Simulation summary

MgAl$_2$SnO$_6$ in R3, No. 146, +1% biaxial strain in the (0001) plane
functional: DFT (PBEsol)
total energy per atom referenced to zero strain: 2.728 meV/atom
⟨σ$_∥$⟩ (tension positive): 4.417 GPa

Ba2La2InGa3Al4 in I4mm
functional: hybrid DFT (HSE06)
volume: 28 Å³ per atom

ScAlSn in I4/mmm
functional: PET-OMat-S (machine-learned potential)
bulk elastic modulus: 68 GPa

ordered In$_{0.8}$Al$_{0.2}$As in Imm2, No. 44
functional: mBEEF
formation energy: -0.4 eV atom⁻¹

Bi$_2$OS$_2$ in P4/nmm, No. 129
functional: r2SCAN+D3(BJ)
volume: 22 Å³ per atom

PtZn2 in P-3m1, on the lattice of PtAu2
functional: DFT (PBEsol)
remark: without LO-TO splitting
top zone-centre optical mode: 133 cm-1

ruthenium monosilicide in Pnma, No. 62
functional: DFT (LDA)
mean density of states in a window of roughly ±0.2 eV centred on E$_F$: 0.681 states/eV per atom

Fr2Ag5AuS4 in C2/m
functional: DFT (PBEsol)
remark: doubtful
effective mass of electrons: 0.44 m₀

ZrSc7Bi4 in I-42m
functional: r2SCAN+SOC
volume: 24 Å³ per atom

Zn$_6$S$_3$Se$_2$Te in P31m, No. 157
functional: M06-2X
calculated E$_g$: 4.9 eV

Ta$_2$Ti$_2$CN$_3$ in Pm, No. 6
functional: LAK
remark: doubtful: it includes the strain energy of another functional's geometry
formation energy: -1.1 eV atom⁻¹

Nb$_4$B$_2$SnTe in P-6m2, No. 187, +2.4% uniaxial strain along [11-20]
functional: DFT (r2SCAN)
min. optical phonon freq. at Γ (imag. as negative): 87.74 cm-1

TiV5W2 in I4/mmm
functional: PET-MAD-S 1.6 (machine-learned potential)
bulk elastic modulus: 159 GPa

TiClI$_3$ in P6$_3$mc, No. 186, at 1.5 GPa
functional: rVV10
volume: 36 Å³ per atom

ZnN$_6$ in C2, No. 5
functional: DFT (r2SCAN)
min. optical phonon freq. at Γ (imag. as negative): 54.88 cm-1
average high-frequency dielectric constant: 2.924
directionally averaged long-wavelength refractive index: 1.710

GaBF4 in I-42m
functional: MS2
calculated E$_g$: 5.2 eV

K$_3$ZnF$_6$ in P-1, No. 2
functional: PET-MAD-S 1.6 (machine-learned potential)
volume: 16 Å³ per atom

wurtzite MgS in P63mc
functional: PET-OMat-S (machine-learned potential)
volume: 23 Å³ per atom
experiment: MgS (Fm-3m): volume = 17.61 Å³/atom (diffraction)

Ga2SnPbSe2 in R3m
functional: DFT (LDA)
remark: doubtful: the cells may differ in a second way, such as a distortion that only some of them made, so their differences needn't come from the stated change; without LO-TO splitting
top zone-centre optical mode: 270 cm-1

RhPtCu4 in P4/mmm
functional: DFT (r2SCAN)
ρ$_{0λ}$ along c: 15.14 10⁻¹⁶ Ω m²

Ba$_2$SH$_2$ in P-3m1, No. 164
functional: PET-OMAD-S (machine-learned potential)
formation energy: -1.1 eV atom⁻¹

ordered Zn$_{0.2}$Cd$_{0.8}$Se in R3m, No. 160
functional: DFT (r2SCAN)
remark: without LO-TO splitting
top zone-centre optical mode: 223 cm-1

LaInOSe2 in Aem2
functional: hybrid DFT (HSE06)
volume: 23 Å³ per atom

EuAgSeF in P4/nmm, No. 129, +1% uniaxial strain along [110]
functional: DFT (r2SCAN)
total magnetic moment per atom: 1.7 μB per atom

CsLiCdTe$_2$ in I-4m2, No. 119
functional: DFT (PBEsol)
remark: without LO-TO splitting
top zone-centre optical mode: 273 cm-1

MgLaCu$_2$P$_2$ in P-3m1, No. 164
functional: PET-OMat-S (machine-learned potential)
formation energy: -0.7 eV atom⁻¹

BaCaIr$_2$Ge$_6$ in Amm2, No. 38
functional: DFT (r2SCAN)
mean density of states in a window of roughly ±0.2 eV centred on E$_F$: 0.365 states/eV per atom
modulus of rigidity (Hill average): 44.09 GPa
Hill-averaged Young's modulus: 114.4 GPa
ν (Hill average): 0.297
v$_L$ (polycrystal): 4.335 km/s
v$_t$ (polycrystal): 2.330 km/s

Ba$_2$Sr$_2$As$_2$O in I4/mmm, No. 139
functional: MACE-MPA-0 (machine-learned potential)
modulus of rigidity (Hill average): 26.68 GPa
Hill-averaged Young's modulus: 65.45 GPa
second-order elastic constant C$_{11}$: 87.84 GPa
second-order elastic constant C$_{12}$: 23.55 GPa
second-order elastic constant C$_{13}$: 18.43 GPa
second-order elastic constant C$_{33}$: 66.65 GPa

Ti4C2SiSn in P-6m2
functional: MS2
mean density of states in a window of roughly ±0.2 eV centred on E$_F$: 0.399 states/eV per atom

strontium monoaluminate in Pnma, No. 62
functional: hybrid DFT (HSE06)
calculated E$_g$: 6.3 eV
experiment: SrAl2O4 (P21): optical gap = 6.5 eV (onset of fundamental absorption in VUV spectra)

LaLuCN$_2$O$_2$ in P3m1, No. 156
functional: DFT (r2SCAN)
min. optical phonon freq. at Γ (imag. as negative): 81.30 cm-1

diindium trioxide in C2/m, No. 12
functional: DFT (r2SCAN)
density ρ: 7.531 g cm⁻³
average distance from each atom to its closest neighbor: 2.135 angstrom
lattice parameter a: 13.69 angstrom
b: 3.300 angstrom
unit-cell edge length c: 8.298 angstrom
β angle of the conventional unit cell: 101.5 degrees
experiment: In2O3 (cubic, Ia-3): density = 7040 kg/m³